Simulation summary

crystal  symmetry  experimental value  method  calculated minimum vertical band gap [eV]
orthorhombic Sr4SnGeO8  Cmmm  -  HSE  4.466
tetragonal Sr2GaNbO6  I4/m  band gap = 3.8 eV (powder, diffuse reflectance)  HSE  5.046